PET-OMAD-S (machine-learned potential) predicts that CdAgCu in I4mm, #107 (remark: doubtful: it relaxed to a cell whose proportions differ from the given one's by over 8%) has an elastic constant C44 of 61.83 GPa and a Poisson's ratio (Hill) of 0.400. BLYP+D3(BJ)+SOC predicts that NaCdIrH₆ in F-43m, #216 (remark: without LO-TO splitting) has a highest Γ-point phonon frequency of 2097 cm^-1. DFT (PBEsol) gives HfW₂TiSi₄ in Pm, #6 a min. optical phonon freq. at Γ (imag. as negative) of 108.3 cm^-1. DFT (r2SCAN) predicts that Y₂HfP₃ in I4/mmm, #139 has a crystallographic density Dx of 5.939 g/cc, a mean NN distance of 2.697 angstrom and a mean separation ⟨d⟩ between hafnium and its 6 closest neighbors of 2.721 angstrom. rMS-RPBEl predicts that Rh₃Pd₃Zn₃InGa₂ in Cmm2, #35 has an electronic DOS in a window of about ±0.4 eV centered on the Fermi energy of 0.338 states/eV per atom. vdW-DF-cx gives SrBaNI in P-3m1 a min. optical phonon freq. at Γ (imag. as negative) of 38.45 cm^-1. SevenNet-0 (machine-learned potential) predicts that In3Al2P4Sb in Imm2 (remark: without LO-TO splitting) has a highest Γ-point phonon frequency of 372 cm^-1. DFT (PBEsol) gives cubic KTaO₃ (+0.5% uniaxial strain along [110]) a computed smallest direct gap of 2.677 eV. Experiment gives unstrained KTaO3 (Pm-3m) a smallest direct gap of 4.15 eV (295 K, spectroscopic ellipsometry). DFT-LDA predicts that rhombohedral Bi2Se3 in R-3m (+2.4% uniaxial strain along [11-20], other dimensions held) has a min. optical phonon freq. at Γ (imag. as negative) of 42.91 cm^-1. GAM gives Cd2Sn2AsSb3 in C2 (+3% uniaxial strain along [100], other dimensions held) a min. optical phonon freq. at Γ (imag. as negative) of 38.72 cm^-1. DFT (r2SCAN) predicts that Rb₃WS₄ in I-43m, #217 has a crystallographic density Dx of 3.674 g/cc, a mean NN distance of 2.627 angstrom, a cell parameter a of 8.010 angstrom and a mean separation ⟨d⟩ between rubidium and its 4 closest neighbors of 3.271 angstrom. DFT (PBEsol) gives HfNiSi in Pnma, #62 (on the lattice of HfPtSi) a mean NN distance of 2.526 angstrom and a Ni-site bond length averaged over the 4 nearest neighbours of 2.456 angstrom.